| formula | symmetry | case | method | remark | result | measured |
|---|---|---|---|---|---|---|
| tetradymite-type Sb2SeTe2 | R-3m | Hf substituting for Sb, 1 in 14 | HSE06+D3(BJ) | doubtful: the k-mesh, or the interpolation on it, may be too coarse | calculated widest gap in the density of states around EF 0.573 eV | undoped Sb2SeTe2 (R-3m): band gap = 0.34 eV (296 K, optical transmission) |
| InNbO4 | P2/c | Te atom occupying an In lattice site, substitution level 1/4 | TASK | - | net spin magnetic moment per cell 1 Bohr magnetons; maximum site-projected spin moment 0.311 Bohr magnetons | - |
| D019 WIr3 | P63/mmc | (10-10) surface, 4.8 Å film | PBEsol | - | surface energy per unit area 3.30 J m-2 | - |
| LaGaSe2 | C2 | neutral Ga vacancy, 32-atom cell | HSE06 | - | calculated widest gap in the density of states around EF 0.266 eV; calculated HOMO-LUMO gap 0.000 eV | - |
| TaNb2 | I4/mmm | (001)-oriented surface, film 19.7 angstroms in thickness | PBEsol | - | surface energy per unit area 2.59 J m-2 | - |
| CoCu5Al | R3m | (11-20)-oriented surface, film 3.8 angstroms in thickness | r2SCAN | - | net magnetization 0.28 Bohr magnetons per atom | - |
| ScTi3In3 | P63/m | (0001) surface, 7.0 Å film | r2SCAN | - | density of states within about 0.2 eV of the Fermi energy 1.429 states/eV per atom | - |
| Sc2Te | C2/m | (100) surface, 7.5 Å film | r2SCAN | - | density of states within about 0.2 eV of the Fermi energy 1.103 states/eV per atom | - |
| MgZnF2 | R-3m | - | PET-MAD-S 1.6 (machine-learned potential) | - | volume per atom 15.9 A^3/atom | - |
| CsRbO | R3m | - | PBEsol | - | elastic tensor component C33 3.26 GPa; elastic tensor component C44 1.14 GPa; ν (Hill average) 0.249 | - |
| ZrTiAu6 | C2/m | Hf atom occupying a Zr lattice site, substitution level 1/4 | r2SCAN | - | lattice parameter along the a axis 8.737 Å; unit cell dimension b 4.313 Å; lattice parameter c 8.594 Å; doped-site bond distance d_avg, averaged over the 12 nearest neighbours 2.940 Å; atomic volume change ΔΩ/Ω0 -0.212 % | - |
| Sc2AuAg3 | P4mm | - | HSE06 | - | calculated band gap 0.00 eV | - |